First-principles data

- LaNiGa2 in Cmmm: r2SCAN bulk modulus 91 GPa
- MgZr8 in I4/mmm, (110) surface: r2SCAN adsorption energy of whole H2O in r2SCAN -0.88 eV
- Lu3PbC2 in P6_3/mmc: r2SCAN bulk modulus 87 GPa
- Mg2In2Te5 in P-3m1: HSE06 calculated least direct gap 1.15 eV, calculated band gap with spin-orbit coupling 0.88 eV
- Ge8Te7S in P-1: DD-RSH-CAM with spin-orbit coupling calculated band gap 0.67 eV
- BaTbAgS3 in C2/m: DD-RSH-CAM (remark: 4f levels left out) calculated band gap 2.29 eV
- Ag2SnTeSe2 in Cmc21: r2SCAN+rVV10 magnetic moment 0.00 μB/atom
- Li2SrSnTe4 in I-42m: HSE06+D3 formation energy -1.00 eV/atom
- Li2MgPb in Fm-3m: PBEsol bulk modulus 33 GPa
- AgGaTeS in Cc: HSEsol calculated least direct gap 1.57 eV, calculated band gap with spin-orbit coupling 1.50 eV, density 5.60 g/cm³, energy above competing phases 29 meV/atom
- CaRuO4 in Pbcn: r2SCAN formation energy -1.82 eV/atom
- Hg4TeS3 in Pmn2_1: r2SCAN formation energy -0.19 eV/atom
- La16VSi11 in P-4, (211) surface: r2SCAN surface energy 0.91 J/m2
- Zn(NO3)2·2H2O in P2_1/c: r2SCAN+D4 density 2.66 g/cm³, energy above competing phases -3 meV/atom
- Ca2Pt7InP3 in I-4m2, (118) surface: r2SCAN surface energy 1.20 J/m2
- NaGa3Ge in I4mm: r2SCAN+rVV10 magnetic moment 0.00 μB/atom
- Nb4O5 in P4_2/nmc, O_i center: r2SCAN volume that one added O atom takes up 9.1 Å³, change of the cell's net moment with one O atom added 0.70 μB
- Ta6MnAl6 (02-21) in R-3m: r2SCAN surface energy 2.22 J/m2
- Sm2Cr2C3 in C2/m, (001) surface: r2SCAN work function 2.32 eV
- Co2B (211) in I4/mcm: PET-MAD adsorption energy of whole CO by a learned potential, which relaxed the structures -2.30 eV
- Zr4Cu2In5 (10-1) in P2/m: r2SCAN adsorption energy of whole H2 in r2SCAN -0.39 eV
- Sr2CuFeO6 in Fm-3m: r2SCAN volume 11.1 Å³/atom
- D024 TiPd3 in P63/mmc, (0001) surface: RPBE adsorption energy of H by RPBE -0.45 eV
- TiSn2O4 in P4_2/mbc: HSE06 calculated band gap 1.92 eV [lab value: optical gap = 1.5 eV (roughly, the onset of the photovoltage, at an unstated temperature, by surface photovoltage spectroscopy, on a powder)]